DFT results

Co7 Ga1 Ni8 (P4/mmm) was studied in r²SCAN, where its highest magnetic moment on any atom equals 2.01 μ_B, its magnetization equals 1.20 T, its abs((N_↑ − N_↓)/(N_↑ + N_↓)) at E_F equals 65 % and its energy of the lowest non-ferromagnetic order relative to the ferromagnetic state equals 66 meV per magnetic atom.
Within r²SCAN, Br5 Ge1 Nb1 O1 (Cm) is found to have a compression modulus of 7 GPa.
Ca2 S5 Sc4 Si1 (P2/m) was studied in r²SCAN, where its heat of formation equals -2.01 eV/atom.
Within r²SCAN, Fe3Pt (P4/mmm) is found to have a volume per atom of 13.1 Å³/atom. When Fe3Pt (Pm-3m) is measured, the volume is 14.49 Å³/atom (diffraction).
the (010) Re1 Zr8 surface (C2/m) was studied in r²SCAN, where its work function equals 3.96 eV.
Within r²SCAN, the (100) Ge3 O8 Si1 surface (P-4) (remark: perhaps lowered by a distortion) is found to have a specific surface energy of 1.34 J/m2.
Within r2SCAN+U, Hf1 Ni1 O3 (R-3) is found to have a frequency of the most intense IR-active mode of 306 1/cm, an integrated molar absorption coefficient of the strongest IR line of 1461 km/mol per formula unit, a total IR intensity per unit volume of 73.11 km/mol per Å³, a ratio of strongest-line to total infrared intensity (I_max/I_tot) of 35 % and a frequency of the highest optical mode at q = 0 neglecting LO–TO splitting of 679 1/cm.
Within r²SCAN, Fe1 O4 Pr1 (P2/c) (remark: 4f levels left out) is found to have a calculated band gap of 0.97 eV.
Mo4SiO8 (F-43m) (temperature: 900, bands: hse06, carriers: electrons, doping: 19) was studied in strained cells' levels (r2SCAN, without spin-orbit coupling), where its electron deformation potential equals 1.1 eV.
Al1 O6 Ta3 (P6_322) (temperature: 300) was studied in r²SCAN, where its c-axis κ_lat at 300 K from first-principles Boltzmann transport (r²SCAN) equals 12.01 W/m·K.
Within AMSET without the carriers' screening of phonons (r2SCAN's bands fitted to HSE06's, with spin-orbit coupling), Ag3 Ta1 Te4 (P-43m) (temperature: 900, bands: hse06, carriers: electrons, doping: 19) is found to have an electron mobility at 900 K (AMSET) of 6 cm2/V·s, an AMSET-calculated n-type mobility at 900 K along the axis with the second-highest mobility of 6 cm2/V·s, a relative contribution of polar optical phonons to electron scattering in the pure crystal at 900 K of 74 %, a Fröhlich scattering rate for electrons in the pristine material at 900 K of 103.5 per ps, an electron mobility at n = 10¹⁹ cm⁻³ and 900 K (AMSET) of 5 cm2/V·s and a σ (AMSET, n_e = 10¹⁹ cm⁻³, T = 900 K) of 8 S/cm.
Na1 S2 Sc1 (R-3m) (temperature: 300, grain: 20) was studied in Boltzmann equation in PET-MAD, on a structure that the potential relaxed and DFT didn't, where its coherence (tunnelling) conductivity normalised to total κ_L at 300 K (BTE, MLIP force constants) equals 1.88 %, its relative weight of the four-phonon channel in the scattering of phonons that carry heat, from MLIP-based Boltzmann transport at 300 K equals 13.7 %, its phonon mean free path at which the normalized cumulative κ_L reaches 0.5 (BTE with an MLFF, T = 300 K) equals 14.0 nm, its a-axis lattice thermal conductivity at 300 K (BTE, machine-learned potential) equals 8.69 W/m·K, its lattice thermal conductivity along the b axis at 300 K from the Boltzmann transport equation with a machine-learning potential equals 8.69 W/m·K and its lattice thermal conductivity κ_L in the c direction at 300 K from the phonon BTE with a machine learning interatomic potential equals 3.54 W/m·K.